Computed values

Q: What does DFT (r2SCAN) give for a monoclinic Sr<sub>3</sub>Al<sub>2</sub>Sn<sub>4</sub>(010) slab (#12) (film thickness 9.1 Å)?
A: The surface energy σ is 0.75 J/m^2.

Q: What does DFT (r2SCAN) give for N-site Ge (site 4 of 6) in triclinic SrMoN<sub>3</sub> (#1) (1-in-18 replacement)?
A: The substitution energy E<sub>sub</sub> is 4.60 eV.

Q: What does hybrid DFT (HSE06) give for monoclinic ZrTi<sub>4</sub>Mn (#12)?
A: The calculated E<sub>g</sub> is 0.00 eV.

Task: estimate the DFT (LDA) result for neutral O in an interstitial position in cubic vanadium (#223) (32-atom cell, μ<sub>i</sub> = μ<sub>i</sub>(pure element)) (remark: doubtful: it includes the strain energy of another functional's geometry).
Answer: defect formation enthalpy ΔH<sub>f</sub> -4.81 eV

Task: estimate the rVV10 result for Se-site I in hexagonal TaMo<sub>3</sub>S<sub>6</sub>Se<sub>2</sub> (#187) (1-in-8 replacement).
Answer: density of states within about 0.4 eV of the Fermi energy 0.196 states/eV per atom

Q: What does HISS give for a rhombohedral potassium tantalate(10-11) slab (#148) (film thickness 13.6 Å)?
A: The calculated minimum vertical band gap is 6.582 eV.
Experimentally, bulk KTaO3 (Pm-3m) has a smallest direct gap of 4.35 eV (single crystal, spectroscopic ellipsometry).

Task: estimate the DFT (r2SCAN) result for Ti-site Ta (next to 6 Al and 8 Ti) in rhombohedral Ti<sub>3</sub>Al<sub>2</sub> (#166) (1-in-21 replacement).
Answer: density of states within about 0.4 eV of the Fermi energy 0.635 states/eV per atom, spin polarization around the Fermi energy -10.48 %, M<sub>tot</sub> per cell 9.814 μB and maximum atom-resolved spin moment 0.818 μB

Task: estimate the DFT-PBEsol result for an orthorhombic Pd<sub>2</sub>Sn(010) slab (#62) (film thickness 6.5 Å) (remark: doubtful).
Answer: density of states within about 0.2 eV of the Fermi energy 0.593 states/eV per atom

Q: What does hybrid DFT (HSE06) give for a neutral P monovacancy (site 1 of 5) in monoclinic Ga<sub>3</sub>Al<sub>5</sub>P<sub>5</sub>As<sub>3</sub> (#8) (32-atom cell, μ<sub>i</sub> = μ<sub>i</sub>(pure element)) (remark: doubtful: it includes the strain energy of another functional's geometry)?
A: The defect formation enthalpy ΔH<sub>f</sub> is 3.80 eV.

Task: estimate the DFT-PBEsol result for a (100) film of Ta4Cr (about 7 Å thick ({210} on the underlying cubic axes)).
Answer: density of states within about 0.2 eV of the Fermi energy 1.159 states/eV per atom

Task: estimate the HSE12 result for a trigonal Ba<sub>2</sub>Pt<sub>4</sub>InSn(10-10) slab (#164) (film thickness 12.0 Å).
Answer: calculated E<sub>g</sub> 0.00 eV

Task: estimate the DFT (r2SCAN) result for neutral O in an interstitial position in tetragonal Sr<sub>2</sub>Pd<sub>3</sub>InGe<sub>4</sub> (#115) (30-atom cell, μ<sub>i</sub> = μ<sub>i</sub>(pure element)).
Answer: defect formation enthalpy ΔH<sub>f</sub> -2.14 eV